In experiments on CaBe2N2 (I4/mcm), the volume is 10.64 Å³/atom (diffraction). DFT (r2SCAN) predicts that CaBe2N2 in P-3m1 has a cell volume per atom of 9.1 Å^3/atom.
r2SCAN+rVV10 gives Ba2Ga2Se in R-3m, no. 166 a cell volume per atom of 31.3 Å^3/atom.
hybrid DFT (HSE06) predicts that Cd6PdO8 in Fm-3m has a formation energy from the elements of -0.93 eV/atom.
r2SCAN, for the best-conducting or the mean polarisation gives Sr2CrMoO6 in Fm-3m, no. 225 a lowest plasmon resonance energy (max-conductivity or avg. polarization) of 1.10 eV.